Relaxed structures from a DFT study of interstitial Ru in Al2O3 (R-3c)

They can include metastable forms and reference structures, such as a clean host or a free molecule. Learned potentials proposed many of the starting structures, and made any amorphous part.

A periodic cell (Al32O48Ru, charge -2), relaxed in HSE06 with forces of up to 0.23 eV/Å left:
81
Lattice="-4.7595 -8.2436 0 -9.5189 0 0 -4.7595 -2.7479 -8.6638" pbc="T T T"
Al -11.932 -4.118 -8.454
Al -9.558 -8.254 -8.41
Al -14.335 -8.249 -8.363
Al -7.234 -4.275 -8.059
O -9.082 -4.136 -7.788
O -8.846 -6.745 -7.657
O -15.574 -5.626 -7.686
O -13.384 -9.625 -7.57
O -8.635 -9.632 -7.592
O -11.197 -8.394 -7.577
O -13.517 -6.801 -7.586
O -11.089 -5.538 -7.625
O -13.533 -4.229 -7.587
O -11.223 -2.633 -7.576
O -15.976 -8.357 -7.529
O -6.442 -2.676 -7.532
Al -11.948 -6.92 -6.73
Al -4.738 -2.759 -6.732
Al -9.57 -2.725 -6.722
Al -7.3 -6.799 -6.523
Al -9.687 -5.497 -6.483
Al -16.653 -9.647 -6.258
Al -11.903 -9.593 -6.258
Al -14.267 -5.536 -6.308
O -7.535 -4.843 -6.281
O -10.581 -6.965 -5.457
O -15.026 -9.736 -5.396
O -10.252 -9.745 -5.404
O -7.878 -8.323 -5.405
O -12.673 -8.155 -5.418
O -15.127 -6.899 -5.384
O -12.648 -5.618 -5.403
O -10.333 -3.959 -5.441
O -5.331 -4.002 -5.405
O -12.804 -2.759 -5.399
O -8.108 -2.609 -5.377
Al -6.998 -3.946 -4.799
Ru -8.491 -5.597 -4.669
Al -14.254 -8.303 -4.558
Al -9.476 -8.205 -4.594
Al -11.921 -4.133 -4.551
Al -11.91 -6.891 -4.096
Al -4.703 -2.718 -4.075
Al -6.866 -6.848 -3.98
Al -9.537 -2.77 -4.049
O -11.015 -8.271 -3.261
O -6.409 -2.883 -3.302
O -6.178 -8.286 -3.202
O -13.535 -6.999 -3.217
O -11.221 -5.394 -3.222
O -3.829 -4.105 -3.206
O -11.201 -2.852 -3.211
O -8.791 -1.261 -3.241
O -4.031 -1.27 -3.2
O -8.911 -7.003 -3.146
O -6.278 -5.439 -3.042
O -8.748 -3.991 -2.975
Al -7.15 -1.403 -2.436
Al -9.588 -5.49 -2.305
Al -4.685 -5.506 -2.34
Al -2.384 -1.366 -2.283
Al -7.161 -4.177 -1.97
Al -14.273 -8.265 -1.89
Al -9.555 -8.243 -1.918
Al -11.907 -4.104 -1.899
O -5.744 -1.396 -1.157
O -12.633 -8.352 -1.072
O -7.898 -8.348 -1.093
O -12.831 -5.497 -1.063
O -5.513 -4.233 -1.065
O -7.857 -2.636 -1.082
O -10.415 -1.389 -1.094
O -10.3 -6.78 -1.026
O -5.477 -6.804 -1.01
O -8.091 -5.525 -1.048
O -10.305 -4.29 -1.029
O -3.108 -2.644 -1.026
Al -9.52 -2.764 -0.294
Al -4.801 -2.74 -0.347
Al -11.931 -6.862 -0.195
Al -7.173 -6.924 -0.24

A periodic cell (Al32O48Ru, charge -3, net moment 1 μB), relaxed in HSE06 with forces of up to 0.30 eV/Å left:
81
Lattice="-4.7595 -8.2436 0 -9.5189 0 0 -4.7595 -2.7479 -8.6638" pbc="T T T"
Al -14.335 -8.251 -8.37
Al -9.548 -8.253 -8.404
Al -11.921 -4.126 -8.448
Al -7.194 -4.256 -8.133
O -15.52 -5.633 -7.759
O -9.091 -4.136 -7.789
O -13.379 -9.624 -7.586
O -8.624 -9.624 -7.584
O -11.193 -8.381 -7.574
O -13.499 -6.813 -7.6
O -8.84 -6.751 -7.644
O -11.081 -5.541 -7.604
O -13.515 -4.215 -7.59
O -11.222 -2.635 -7.583
O -15.957 -8.389 -7.545
O -6.408 -2.643 -7.547
Al -11.952 -6.91 -6.725
Al -9.568 -2.726 -6.732
Al -4.724 -2.75 -6.73
Al -9.661 -5.511 -6.458
Al -7.357 -6.688 -6.409
O -7.439 -4.798 -6.423
Al -16.65 -9.613 -6.263
Al -11.898 -9.574 -6.264
Al -14.283 -5.534 -6.346
O -15.031 -9.717 -5.398
O -10.251 -9.73 -5.4
O -7.882 -8.297 -5.394
O -12.708 -8.149 -5.422
O -10.615 -6.984 -5.442
O -15.174 -6.858 -5.393
O -12.663 -5.616 -5.412
O -5.315 -3.992 -5.415
O -10.371 -3.918 -5.446
O -12.804 -2.737 -5.402
O -8.111 -2.586 -5.411
Al -7.014 -3.973 -4.906
Al -14.309 -8.257 -4.564
Al -9.474 -8.187 -4.572
Al -11.942 -4.128 -4.555
Ru -8.653 -5.434 -4.524
Al -11.928 -6.907 -4.097
Al -9.53 -2.749 -4.057
Al -4.724 -2.734 -4.079
Al -7.007 -6.814 -3.905
O -11.014 -8.28 -3.257
O -6.417 -2.891 -3.313
O -8.792 -1.241 -3.251
O -6.194 -8.272 -3.202
O -13.54 -7 -3.216
O -11.26 -5.413 -3.214
O -3.834 -4.115 -3.208
O -11.201 -2.862 -3.216
O -4.031 -1.338 -3.174
O -8.814 -7.178 -3.076
O -6.261 -5.47 -2.994
O -8.778 -3.913 -2.903
Al -7.151 -1.415 -2.442
Al -9.578 -5.535 -2.315
Al -4.675 -5.513 -2.333
Al -2.375 -1.385 -2.302
Al -7.151 -4.181 -2.009
Al -14.268 -8.262 -1.903
Al -9.536 -8.309 -1.879
Al -11.9 -4.12 -1.903
O -12.626 -8.353 -1.077
O -12.828 -5.505 -1.061
O -8.081 -5.543 -1.063
O -5.5 -4.234 -1.055
O -7.837 -2.633 -1.074
O -10.394 -1.402 -1.127
O -5.745 -1.421 -1.148
O -7.862 -8.403 -1.039
O -10.288 -6.816 -1.042
O -5.46 -6.815 -0.993
O -10.303 -4.328 -1.043
O -3.102 -2.665 -1.031
Al -9.499 -2.788 -0.337
Al -4.79 -2.752 -0.319
Al -11.916 -6.866 -0.192
Al -7.158 -6.925 -0.235

A periodic cell (Al32O48Ru, charge -4), relaxed in HSE06 with forces of up to 0.63 eV/Å left:
81
Lattice="-4.7595 -8.2436 0 -9.5189 0 0 -4.7595 -2.7479 -8.6638" pbc="T T T"
Al -9.543 -8.254 -8.41
Al -14.246 -8.243 -8.329
Al -11.901 -4.139 -8.324
Al -7.146 -4.293 -8.225
O -15.365 -5.611 -7.943
O -9.002 -4.116 -7.77
O -13.365 -9.63 -7.587
O -11.166 -8.409 -7.558
O -13.42 -6.854 -7.559
O -8.765 -6.81 -7.583
O -6.395 -2.692 -7.567
O -11.22 -2.591 -7.553
O -8.608 -9.582 -7.532
O -15.918 -8.379 -7.536
O -10.938 -5.56 -7.534
O -13.431 -4.116 -7.426
Al -7.039 -6.826 -6.795
Al -11.862 -6.892 -6.708
Al -9.568 -2.736 -6.743
Al -4.737 -2.724 -6.69
Al -14.185 -5.494 -6.459
O -7.42 -5.081 -6.532
Al -11.907 -9.546 -6.265
Al -9.422 -5.546 -6.293
Al -16.689 -9.57 -6.196
O -10.436 -3.909 -5.56
O -15.195 -6.78 -5.52
O -8.087 -2.6 -5.526
O -15.042 -9.655 -5.379
O -10.275 -9.749 -5.395
O -12.708 -8.13 -5.408
O -7.898 -8.086 -5.399
O -10.542 -7.043 -5.417
O -12.627 -5.618 -5.414
O -5.401 -4.002 -5.419
O -12.842 -2.677 -5.344
Al -7.159 -4.122 -5.064
Al -14.374 -8.113 -4.572
Al -11.936 -4.113 -4.588
Al -9.532 -8.283 -4.524
Al -11.924 -6.941 -4.097
Ru -9.018 -4.872 -4.104
Al -4.814 -2.812 -4.046
Al -9.516 -2.575 -4.018
Al -7.339 -6.649 -3.92
O -6.27 -8.186 -3.27
O -11.251 -2.852 -3.257
O -8.78 -1.105 -3.282
O -11.041 -8.331 -3.226
O -13.548 -6.951 -3.233
O -11.254 -5.465 -3.231
O -3.834 -4.145 -3.221
O -6.436 -2.875 -3.222
O -4.061 -1.401 -3.187
O -8.863 -7.311 -3.076
O -6.2 -5.54 -3.091
O -8.955 -3.407 -2.512
Al -2.38 -1.358 -2.372
Al -4.689 -5.498 -2.309
Al -7.325 -4.31 -2.349
Al -7.181 -1.446 -2.333
Al -9.567 -5.795 -2.204
Al -9.533 -8.423 -1.852
Al -14.269 -8.215 -1.946
Al -11.91 -4.171 -1.947
O -10.406 -1.376 -1.225
O -7.844 -8.434 -1.055
O -12.648 -8.323 -1.062
O -12.805 -5.542 -1.051
O -5.718 -1.44 -1.076
O -10.273 -6.945 -0.996
O -5.46 -6.827 -0.988
O -8.072 -5.589 -1.029
O -10.369 -4.518 -1.024
O -5.448 -4.284 -1.04
O -3.09 -2.704 -1.025
O -7.767 -2.533 -0.881
Al -9.501 -2.901 -0.784
Al -7.136 -6.961 -0.225
Al -11.916 -6.908 -0.188
Al -4.807 -2.791 -0.249

A periodic cell (Al32O48Ru, charge +6), relaxed in HSE06 with forces of up to 0.14 eV/Å left:
81
Lattice="-4.7595 -8.2436 0 -9.5189 0 0 -4.7595 -2.7479 -8.6638" pbc="T T T"
Al -9.51 -8.278 -8.437
Al -11.929 -4.114 -8.434
Al -7.115 -4.1 -8.436
Al -14.276 -8.243 -8.196
O -8.724 -6.769 -7.677
O -11.012 -5.549 -7.672
O -8.815 -4.179 -7.671
O -8.585 -9.612 -7.572
O -13.548 -4.244 -7.57
O -6.422 -2.632 -7.572
O -13.313 -9.595 -7.539
O -15.927 -8.406 -7.535
O -11.136 -8.334 -7.549
O -13.591 -6.732 -7.535
O -6.252 -5.476 -7.547
O -11.166 -2.677 -7.549
Al -11.959 -6.883 -6.818
Al -7.095 -6.919 -6.82
Al -9.495 -2.69 -6.818
Al -4.76 -2.748 -6.775
Al -9.516 -5.506 -6.73
Al -16.672 -9.628 -6.266
Al -11.884 -9.628 -6.267
Al -14.276 -5.479 -6.262
O -15.008 -9.768 -5.42
O -10.278 -9.781 -5.407
O -12.601 -8.123 -5.421
O -7.873 -8.054 -5.383
O -15.229 -6.852 -5.421
O -10.261 -6.845 -5.429
O -12.555 -5.64 -5.383
O -7.996 -5.466 -5.431
O -10.304 -4.196 -5.43
O -5.43 -4.014 -5.402
O -8.126 -2.796 -5.383
O -12.848 -2.696 -5.405
Al -9.498 -8.42 -4.599
Al -14.28 -8.247 -4.592
Al -12.063 -4.053 -4.595
Al -7 -4.016 -4.59
Ru -9.523 -5.498 -4.332
Al -12.04 -6.979 -4.072
Al -6.974 -6.941 -4.067
Al -4.76 -2.749 -4.07
Al -9.539 -2.578 -4.062
O -6.189 -8.299 -3.259
O -10.913 -8.198 -3.278
O -13.607 -6.981 -3.26
O -6.482 -5.355 -3.278
O -11.164 -2.94 -3.282
O -8.76 -1.215 -3.256
O -8.734 -6.803 -3.238
O -11.043 -5.525 -3.231
O -8.774 -4.152 -3.235
O -3.808 -4.142 -3.242
O -6.436 -2.872 -3.24
O -4.029 -1.228 -3.243
Al -4.762 -5.515 -2.401
Al -7.153 -1.367 -2.396
Al -2.366 -1.369 -2.398
Al -14.278 -8.246 -1.888
Al -9.518 -5.487 -1.933
Al -9.542 -8.305 -1.845
Al -11.942 -4.075 -1.843
Al -7.077 -4.111 -1.846
O -12.616 -8.363 -1.091
O -7.871 -8.316 -1.116
O -5.49 -6.75 -1.093
O -12.785 -5.519 -1.116
O -5.446 -4.261 -1.128
O -7.901 -2.66 -1.114
O -3.109 -2.588 -1.127
O -10.451 -1.382 -1.092
O -5.724 -1.4 -1.124
O -10.221 -6.815 -0.995
O -8.024 -5.444 -0.99
O -10.313 -4.226 -0.986
Al -4.759 -2.751 -0.468
Al -11.921 -6.895 -0.229
Al -7.107 -6.88 -0.229
Al -9.526 -2.716 -0.225

A periodic cell (Al32O48Ru, charge +6, net moment 4 μB), relaxed in HSE06 with forces of up to 0.22 eV/Å left:
81
Lattice="-4.7595 -8.2436 0 -9.5189 0 0 -4.7595 -2.7479 -8.6638" pbc="T T T"
Al -7.128 -4.104 -8.45
Al -9.495 -8.277 -8.446
Al -11.91 -4.119 -8.433
Al -14.278 -8.24 -8.181
O -8.729 -6.761 -7.688
O -11.002 -5.555 -7.683
O -8.817 -4.178 -7.683
O -8.583 -9.613 -7.575
O -11.13 -8.33 -7.562
O -13.543 -4.236 -7.585
O -6.411 -2.629 -7.567
O -13.309 -9.599 -7.531
O -15.931 -8.396 -7.527
O -13.575 -6.725 -7.523
O -6.248 -5.47 -7.545
O -11.169 -2.675 -7.547
Al -11.941 -6.869 -6.776
Al -7.112 -6.911 -6.788
Al -9.501 -2.702 -6.795
Al -4.748 -2.741 -6.761
Al -9.51 -5.496 -6.734
Al -16.667 -9.618 -6.245
Al -11.906 -9.642 -6.236
Al -14.276 -5.489 -6.24
O -15.004 -9.763 -5.416
O -10.278 -9.771 -5.417
O -12.599 -8.121 -5.413
O -7.873 -8.075 -5.383
O -15.229 -6.855 -5.414
O -10.289 -6.842 -5.443
O -12.577 -5.633 -5.382
O -7.971 -5.492 -5.444
O -10.301 -4.164 -5.443
O -5.435 -4.009 -5.408
O -8.114 -2.787 -5.382
O -12.85 -2.702 -5.408
Al -9.5 -8.4 -4.602
Al -14.282 -8.245 -4.595
Al -12.04 -4.056 -4.602
Al -7.015 -4.031 -4.606
Ru -9.519 -5.497 -4.335
Al -12.022 -6.963 -4.057
Al -6.997 -6.938 -4.061
Al -4.755 -2.749 -4.068
Al -9.537 -2.595 -4.062
O -6.188 -8.293 -3.255
O -10.923 -8.208 -3.281
O -13.602 -6.985 -3.255
O -6.461 -5.362 -3.281
O -11.164 -2.92 -3.28
O -6.439 -2.873 -3.25
O -8.737 -6.83 -3.22
O -11.066 -5.503 -3.219
O -8.749 -4.154 -3.22
O -3.808 -4.139 -3.25
O -8.759 -1.224 -3.246
O -4.034 -1.231 -3.248
Al -4.761 -5.506 -2.423
Al -7.131 -1.353 -2.427
Al -2.37 -1.376 -2.418
Al -14.289 -8.253 -1.902
Al -9.537 -8.293 -1.868
Al -9.527 -5.498 -1.927
Al -11.925 -4.084 -1.875
Al -7.096 -4.126 -1.887
O -12.626 -8.366 -1.096
O -7.868 -8.32 -1.116
O -5.494 -6.759 -1.078
O -12.789 -5.525 -1.118
O -5.462 -4.269 -1.14
O -7.908 -2.665 -1.101
O -3.106 -2.599 -1.136
O -10.454 -1.382 -1.088
O -5.728 -1.396 -1.133
O -10.22 -6.817 -0.98
O -8.034 -5.44 -0.979
O -10.309 -4.233 -0.975
Al -4.759 -2.755 -0.483
Al -11.909 -6.891 -0.212
Al -7.127 -6.875 -0.23
Al -9.542 -2.717 -0.217

A periodic cell (Al32O48Ru), relaxed in HSE06 with forces of up to 0.23 eV/Å left:
81
Lattice="-4.7595 -8.2436 0 -9.5189 0 0 -4.7595 -2.7479 -8.6638" pbc="T T T"
Al -9.533 -8.286 -8.458
Al -11.911 -4.102 -8.406
Al -7.147 -4.145 -8.416
Al -14.291 -8.279 -8.316
O -8.761 -6.813 -7.652
O -13.369 -9.667 -7.564
O -8.607 -9.627 -7.59
O -15.94 -8.383 -7.558
O -11.201 -8.415 -7.639
O -13.578 -6.767 -7.58
O -11.024 -5.564 -7.648
O -6.2 -5.497 -7.59
O -8.824 -4.289 -7.603
O -13.551 -4.229 -7.557
O -6.424 -2.669 -7.575
O -11.172 -2.634 -7.586
Al -11.975 -6.957 -6.778
Al -7.11 -6.881 -6.749
Al -9.522 -2.784 -6.708
Al -4.762 -2.751 -6.735
Al -9.648 -5.72 -6.527
Al -16.648 -9.623 -6.244
Al -11.904 -9.637 -6.249
Al -14.275 -5.493 -6.25
O -10.605 -7.169 -5.592
O -7.607 -5.604 -5.477
O -10.342 -3.89 -5.472
O -10.253 -9.771 -5.418
O -15.016 -9.72 -5.393
O -12.707 -8.186 -5.44
O -7.863 -8.126 -5.432
O -15.145 -6.902 -5.421
O -12.615 -5.62 -5.429
O -5.445 -4.007 -5.399
O -12.831 -2.726 -5.413
O -8.056 -2.745 -5.386
Al -14.284 -8.27 -4.567
Al -9.518 -8.264 -4.621
Al -11.938 -4.096 -4.589
Al -7.08 -4.095 -4.583
Ru -9.315 -5.307 -4.438
Al -11.915 -6.902 -4.15
Al -7.058 -6.864 -4.109
Al -4.756 -2.732 -4.091
Al -9.496 -2.732 -4.002
O -10.96 -8.221 -3.259
O -13.544 -6.965 -3.263
O -8.709 -6.988 -3.265
O -11.163 -5.37 -3.29
O -3.839 -4.114 -3.253
O -4.027 -1.25 -3.26
O -6.2 -8.242 -3.245
O -6.426 -5.35 -3.224
O -11.19 -2.852 -3.232
O -6.4 -2.839 -3.241
O -8.773 -1.216 -3.232
O -8.682 -3.821 -2.761
Al -4.761 -5.495 -2.427
Al -7.131 -1.351 -2.393
Al -2.374 -1.359 -2.411
Al -9.507 -5.406 -2.15
Al -9.512 -8.225 -1.958
Al -14.266 -8.238 -1.928
Al -11.917 -4.107 -1.929
Al -7.139 -4.077 -1.863
O -7.871 -8.362 -1.093
O -12.621 -8.33 -1.084
O -10.238 -6.757 -1.071
O -5.494 -6.767 -1.099
O -12.82 -5.508 -1.112
O -5.476 -4.236 -1.097
O -3.11 -2.627 -1.102
O -10.436 -1.374 -1.086
O -5.668 -1.343 -1.107
O -8.059 -5.496 -1.006
O -10.342 -4.258 -0.963
O -7.815 -2.563 -0.982
Al -4.759 -2.725 -0.353
Al -11.905 -6.868 -0.238
Al -7.141 -6.903 -0.236
Al -9.514 -2.742 -0.243

A periodic cell (Al32O48Ru, charge +6), relaxed in DD-RSH-CAM with forces of up to 0.23 eV/Å left:
81
Lattice="-4.7595 -8.2436 0 -9.5189 0 0 -4.7595 -2.7479 -8.6638" pbc="T T T"
Al -9.509 -8.279 -8.434
Al -11.929 -4.116 -8.43
Al -7.114 -4.099 -8.434
Al -14.281 -8.244 -8.184
O -8.724 -6.767 -7.673
O -11.004 -5.547 -7.66
O -8.815 -4.177 -7.671
O -8.582 -9.616 -7.575
O -13.55 -4.251 -7.574
O -6.424 -2.625 -7.574
O -13.311 -9.589 -7.537
O -15.928 -8.41 -7.534
O -11.138 -8.329 -7.546
O -13.596 -6.734 -7.537
O -6.252 -5.48 -7.546
O -11.164 -2.678 -7.544
Al -11.972 -6.879 -6.823
Al -7.094 -6.928 -6.819
Al -4.759 -2.751 -6.779
Al -9.488 -2.682 -6.825
Al -9.5 -5.5 -6.741
Al -16.672 -9.632 -6.265
Al -11.885 -9.625 -6.266
Al -14.279 -5.481 -6.265
O -15.006 -9.772 -5.42
O -10.275 -9.784 -5.412
O -12.591 -8.116 -5.416
O -7.876 -8.06 -5.379
O -15.23 -6.853 -5.421
O -10.231 -6.812 -5.406
O -12.555 -5.646 -5.38
O -8.004 -5.468 -5.419
O -10.307 -4.225 -5.403
O -5.431 -4.011 -5.411
O -8.131 -2.795 -5.38
O -12.85 -2.703 -5.407
Al -9.492 -8.438 -4.598
Al -14.277 -8.244 -4.588
Al -12.07 -4.057 -4.589
Al -6.994 -4.011 -4.602
Ru -9.519 -5.498 -4.329
Al -12.045 -6.982 -4.06
Al -6.966 -6.938 -4.073
Al -4.76 -2.752 -4.075
Al -9.543 -2.56 -4.065
O -6.186 -8.291 -3.255
O -10.906 -8.198 -3.282
O -13.607 -6.983 -3.252
O -8.729 -6.768 -3.261
O -6.482 -5.349 -3.284
O -8.802 -4.184 -3.256
O -11.161 -2.933 -3.283
O -8.762 -1.211 -3.252
O -11.037 -5.52 -3.248
O -3.808 -4.141 -3.242
O -6.446 -2.878 -3.247
O -4.031 -1.224 -3.241
Al -4.758 -5.513 -2.398
Al -7.154 -1.371 -2.397
Al -2.365 -1.363 -2.398
Al -14.278 -8.243 -1.883
Al -9.536 -5.492 -1.925
Al -9.55 -8.313 -1.838
Al -11.942 -4.067 -1.845
Al -7.067 -4.117 -1.841
O -12.614 -8.37 -1.089
O -7.873 -8.317 -1.12
O -5.487 -6.744 -1.089
O -12.785 -5.514 -1.117
O -5.443 -4.261 -1.126
O -7.899 -2.667 -1.117
O -3.109 -2.585 -1.129
O -10.455 -1.379 -1.088
O -5.727 -1.406 -1.125
O -10.222 -6.817 -0.994
O -8.033 -5.448 -1.003
O -10.313 -4.229 -0.99
Al -4.757 -2.751 -0.48
Al -11.923 -6.896 -0.23
Al -7.109 -6.879 -0.233
Al -9.529 -2.717 -0.229

A periodic cell (Al32O48Ru, charge +6, net moment 2 μB), relaxed in DD-RSH-CAM with forces of up to 0.49 eV/Å left:
81
Lattice="-4.7595 -8.2436 0 -9.5189 0 0 -4.7595 -2.7479 -8.6638" pbc="T T T"
Al -9.506 -8.283 -8.44
Al -11.925 -4.113 -8.431
Al -7.109 -4.099 -8.44
Al -14.267 -8.225 -8.176
O -8.694 -6.786 -7.703
O -8.808 -4.178 -7.687
O -8.581 -9.615 -7.572
O -10.981 -5.537 -7.645
O -13.547 -4.243 -7.571
O -6.43 -2.624 -7.573
O -13.306 -9.581 -7.534
O -15.912 -8.412 -7.526
O -11.133 -8.328 -7.547
O -13.574 -6.723 -7.519
O -6.245 -5.481 -7.547
O -11.164 -2.675 -7.547
Al -9.491 -2.672 -6.852
Al -11.941 -6.874 -6.8
Al -7.08 -6.934 -6.808
Al -9.44 -5.536 -6.774
Al -4.763 -2.747 -6.776
Al -16.671 -9.632 -6.254
Al -11.883 -9.611 -6.279
Al -14.283 -5.47 -6.27
O -10.369 -4.26 -5.503
O -15.01 -9.786 -5.406
O -10.29 -9.787 -5.414
O -12.596 -8.11 -5.412
O -7.861 -8.075 -5.377
O -15.22 -6.851 -5.418
O -10.256 -6.86 -5.436
O -12.526 -5.613 -5.37
O -8.003 -5.489 -5.444
O -5.449 -4.012 -5.408
O -8.189 -2.834 -5.376
O -12.866 -2.699 -5.402
Al -9.492 -8.434 -4.615
Al -14.274 -8.236 -4.586
Al -7.024 -4.044 -4.599
Al -12.109 -4.029 -4.539
Ru -9.528 -5.543 -4.335
Al -6.969 -6.937 -4.07
Al -4.794 -2.747 -4.076
Al -12.024 -6.986 -4.04
Al -9.531 -2.541 -4.006
O -6.181 -8.29 -3.254
O -10.91 -8.213 -3.278
O -13.602 -6.973 -3.257
O -6.474 -5.356 -3.281
O -8.8 -4.172 -3.261
O -11.165 -2.935 -3.287
O -6.466 -2.879 -3.255
O -4.036 -1.228 -3.25
O -8.732 -6.784 -3.241
O -11.052 -5.517 -3.234
O -3.831 -4.125 -3.225
O -8.752 -1.19 -3.238
Al -4.767 -5.512 -2.4
Al -7.145 -1.365 -2.392
Al -2.373 -1.358 -2.405
Al -9.549 -8.3 -1.856
Al -14.274 -8.238 -1.879
Al -9.529 -5.485 -1.907
Al -7.08 -4.118 -1.857
Al -11.939 -4.075 -1.829
O -12.611 -8.365 -1.082
O -7.872 -8.313 -1.127
O -5.486 -6.744 -1.087
O -12.786 -5.521 -1.119
O -5.453 -4.258 -1.129
O -7.896 -2.66 -1.111
O -3.102 -2.582 -1.137
O -10.451 -1.378 -1.09
O -5.723 -1.398 -1.131
O -10.22 -6.813 -0.992
O -8.031 -5.44 -0.99
O -10.309 -4.224 -0.976
Al -4.754 -2.747 -0.51
Al -11.915 -6.893 -0.223
Al -7.11 -6.874 -0.239
Al -9.521 -2.711 -0.223

A periodic cell (Al32O48Ru, charge +5, net moment 3 μB), relaxed in DD-RSH-CAM with forces of up to 0.21 eV/Å left:
81
Lattice="-4.7595 -8.2436 0 -9.5189 0 0 -4.7595 -2.7479 -8.6638" pbc="T T T"
Al -9.525 -8.273 -8.436
Al -11.939 -4.114 -8.436
Al -7.13 -4.103 -8.436
Al -14.291 -8.243 -8.178
O -8.743 -6.765 -7.675
O -11.025 -5.545 -7.674
O -8.826 -4.177 -7.673
O -8.596 -9.612 -7.575
O -13.562 -4.248 -7.574
O -6.434 -2.628 -7.574
O -13.331 -9.597 -7.527
O -15.942 -8.398 -7.525
O -11.152 -8.333 -7.544
O -13.599 -6.736 -7.526
O -6.262 -5.482 -7.545
O -11.178 -2.672 -7.545
Al -11.966 -6.876 -6.794
Al -7.119 -6.915 -6.794
Al -9.507 -2.697 -6.794
Al -4.771 -2.749 -6.774
Al -9.531 -5.495 -6.748
Al -16.682 -9.626 -6.255
Al -11.899 -9.625 -6.255
Al -14.291 -5.484 -6.254
O -15.017 -9.766 -5.41
O -10.28 -9.775 -5.412
O -12.612 -8.117 -5.409
O -7.88 -8.076 -5.381
O -15.243 -6.856 -5.409
O -10.286 -6.83 -5.425
O -12.589 -5.639 -5.381
O -8 -5.486 -5.427
O -10.309 -4.18 -5.426
O -5.453 -4.009 -5.412
O -8.124 -2.778 -5.381
O -12.86 -2.71 -5.412
Al -9.509 -8.405 -4.599
Al -14.29 -8.246 -4.577
Al -12.06 -4.062 -4.599
Al -7.024 -4.024 -4.598
Ru -9.53 -5.497 -4.326
Al -12.039 -6.971 -4.059
Al -7.002 -6.932 -4.059
Al -4.771 -2.749 -4.081
Al -9.552 -2.589 -4.059
O -10.938 -8.217 -3.278
O -6.473 -5.356 -3.278
O -11.182 -2.918 -3.277
O -6.202 -8.285 -3.246
O -13.61 -6.986 -3.246
O -8.753 -6.816 -3.232
O -11.063 -5.509 -3.231
O -8.776 -4.164 -3.232
O -3.819 -4.139 -3.249
O -6.449 -2.878 -3.249
O -8.782 -1.22 -3.246
O -4.045 -1.229 -3.248
Al -4.771 -5.511 -2.404
Al -7.163 -1.37 -2.403
Al -2.38 -1.369 -2.403
Al -9.555 -8.297 -1.864
Al -14.291 -8.246 -1.884
Al -9.531 -5.499 -1.913
Al -11.942 -4.079 -1.865
Al -7.096 -4.119 -1.864
O -12.628 -8.367 -1.084
O -7.884 -8.323 -1.113
O -5.5 -6.747 -1.084
O -12.8 -5.513 -1.113
O -5.463 -4.259 -1.132
O -7.91 -2.662 -1.114
O -3.12 -2.596 -1.133
O -10.466 -1.382 -1.084
O -5.731 -1.398 -1.131
O -10.236 -6.817 -0.985
O -8.037 -5.449 -0.984
O -10.319 -4.23 -0.984
Al -4.771 -2.751 -0.48
Al -11.932 -6.892 -0.222
Al -7.123 -6.88 -0.222
Al -9.537 -2.721 -0.222

A periodic cell (Al32O48Ru, charge +4, net moment 2 μB), relaxed in DD-RSH-CAM with forces of up to 0.16 eV/Å left:
81
Lattice="-4.7595 -8.2436 0 -9.5189 0 0 -4.7595 -2.7479 -8.6638" pbc="T T T"
Al -9.526 -8.268 -8.435
Al -11.933 -4.116 -8.434
Al -7.134 -4.107 -8.434
Al -14.29 -8.243 -8.212
O -8.758 -6.755 -7.659
O -11.009 -5.537 -7.658
O -8.827 -4.196 -7.657
O -8.599 -9.615 -7.577
O -11.16 -8.339 -7.552
O -6.253 -5.487 -7.552
O -13.562 -4.244 -7.576
O -11.179 -2.662 -7.552
O -6.432 -2.63 -7.576
O -13.336 -9.603 -7.537
O -15.944 -8.391 -7.536
O -13.591 -6.737 -7.536
Al -11.956 -6.875 -6.78
Al -7.126 -6.908 -6.78
Al -9.511 -2.707 -6.78
Al -4.771 -2.749 -6.765
Al -9.532 -5.496 -6.678
Al -16.682 -9.621 -6.255
Al -11.902 -9.627 -6.255
Al -14.287 -5.485 -6.255
O -15.017 -9.755 -5.412
O -10.276 -9.769 -5.411
O -12.621 -8.123 -5.411
O -7.879 -8.091 -5.392
O -15.233 -6.861 -5.411
O -10.343 -6.868 -5.422
O -12.602 -5.633 -5.392
O -7.937 -5.518 -5.422
O -10.313 -4.11 -5.422
O -5.461 -4.009 -5.41
O -8.112 -2.77 -5.392
O -12.857 -2.716 -5.411
Al -9.512 -8.384 -4.587
Al -14.291 -8.245 -4.577
Al -12.042 -4.07 -4.588
Al -7.041 -4.036 -4.587
Ru -9.53 -5.497 -4.328
Al -12.021 -6.958 -4.071
Al -7.021 -6.923 -4.071
Al -4.771 -2.749 -4.081
Al -9.55 -2.61 -4.071
O -10.95 -8.225 -3.266
O -6.459 -5.361 -3.266
O -11.183 -2.903 -3.266
O -6.205 -8.278 -3.247
O -13.601 -6.986 -3.248
O -8.749 -6.884 -3.236
O -11.124 -5.478 -3.235
O -8.718 -4.126 -3.237
O -3.829 -4.134 -3.247
O -6.44 -2.871 -3.247
O -8.786 -1.225 -3.248
O -4.044 -1.24 -3.246
Al -4.774 -5.509 -2.403
Al -7.16 -1.368 -2.403
Al -2.38 -1.373 -2.403
Al -9.531 -5.5 -1.98
Al -9.551 -8.288 -1.878
Al -14.291 -8.245 -1.893
Al -11.936 -4.087 -1.879
Al -7.107 -4.12 -1.879
O -12.631 -8.365 -1.082
O -7.883 -8.333 -1.105
O -5.5 -6.751 -1.082
O -12.809 -5.508 -1.106
O -5.471 -4.257 -1.121
O -7.902 -2.656 -1.107
O -3.118 -2.604 -1.122
O -10.463 -1.38 -1.082
O -5.726 -1.392 -1.121
O -10.236 -6.8 -1.001
O -8.053 -5.458 -1
O -10.304 -4.24 -0.999
Al -4.772 -2.751 -0.446
Al -11.929 -6.888 -0.224
Al -7.129 -6.879 -0.224
Al -9.536 -2.727 -0.224
